DFT results

| formula | symmetry | system | theory | remark | energy of formation [eV per atom] | experiment |
|---|---|---|---|---|---|---|
| C15 HfMo2 | - | - | MACE-MPA-0 (machine-learned potential) | - | -0.18 | formation enthalpy = -19.2 kJ/mol (powder, high-temperature direct synthesis calorimetry) |
| ordered BeZnS1.5Se0.5 | P3m1 | - | PET-OMat-S (machine-learned potential) | - | -0.83 | - |
| Sr2HfPbO6 | Fm-3m | - | SevenNet-0 (machine-learned potential) | - | -2.52 | - |
| ordered Sc0.5Al0.5N | P3m1 | - | AM05 | - | -1.61 | - |
| LiNbO3 | Cmcm | - | MS2 | doubtful: it includes the strain energy of another functional's geometry | -2.43 | LiNbO3 (rhombohedral, R3c): formation enthalpy = -1342 kJ/mol (powder, 298 K, oxide melt solution calorimetry with thermochemical cycle) |
| TaVSe5 | P2/m | - | DFT (PBEsol) | - | -0.32 | - |
| ordered Cs0.5Rb0.5H | P4/mmm | - | PET-OMat-S (machine-learned potential) | - | -0.11 | - |
| LaYAl2O6 | Imm2 | - | r2SCAN meta-GGA | - | -3.60 | - |
| Si3CGe2 | P3m1 | - | DFT-LDA | - | 0.32 | - |
| Fe3Co5 | Pm | - | MACE-MPA-0 (machine-learned potential) | doubtful | 0.02 | - |
| BeGeCTe | I212121 | - | r2SCAN meta-GGA | - | 0.40 | - |
| InGaS3 | C2/m | - | r2SCAN meta-GGA | - | -0.67 | - |
| CSn3O8 | R3m | - | DFT (PBE) | doubtful: it includes the strain energy of another functional's geometry | -0.97 | - |
| Pb5ZnS5Se | P2 | - | PET-OMAD-S (machine-learned potential) | - | -0.48 | - |
| Ta2PAsS6 | Cm | - | PBE+D3(BJ) | - | -0.55 | - |
| ordered Sr0.5Ca0.5RuO3 | Imm2 | - | DFT (PBEsol) | - | -1.91 | - |
| LiRhNiBi | F-43m | - | DFT (PBEsol) | - | -0.11 | - |
| SnTa3CGe3 | Cm | - | SCAN | doubtful: it includes the strain energy of another functional's geometry | 0.06 | - |
| MgLaScO4 | I4mm | - | SevenNet-0 (machine-learned potential) | - | -2.99 | - |
| PdPtGeSi | Pmn2_1 | - | DFT (PBE) | - | -0.53 | - |
| MgZn5Te6 | R3 | - | DFT (PBE) | doubtful: it includes the strain energy of another functional's geometry | -0.52 | - |
| MnFe3PdNi3 | P4mm | - | PET-OMat-S (machine-learned potential) | - | -0.04 | - |
| ordered WSe1.5Te0.5 | P-6m2 | P3m1 ordering, 15% unlike pairs | vdW-DF-C09 | doubtful: it includes the strain energy of another functional's geometry | -0.35 | - |
| Fe5Pt3Ni2 | P2/m | - | DFT (PBE) | doubtful: it includes the strain energy of another functional's geometry | -0.10 | - |
| Mg2SnSe6S | - | isolated sheet | PW91 | - | -0.48 | - |
| Nb3AsP2 | Cm | Cm order with 25% unlike pairs | PET-MAD-S 1.6 (machine-learned potential) | - | -1.00 | - |
| CdZnCl4 | I-4 | - | DFT (PBE) | - | -1.13 | - |
| BaPbTi2O6 | Pmm2 | - | DFT (PBE) | - | -2.72 | - |
| WHfC2 | R-3m | - | DFT-LDA | - | -0.54 | - |
| LaFeS3 | Pm-3m | - | SevenNet-l3i5 (machine-learned potential) | - | -1.03 | - |
| ordered In0.5Ga0.5Se | P6_3mc | - | PET-OMat-S+D3(BJ) (machine-learned potential) | - | -0.50 | - |
| YSc2N3 | P-3m1 | - | r2SCAN meta-GGA | doubtful: it includes the strain energy of another functional's geometry | -2.07 | - |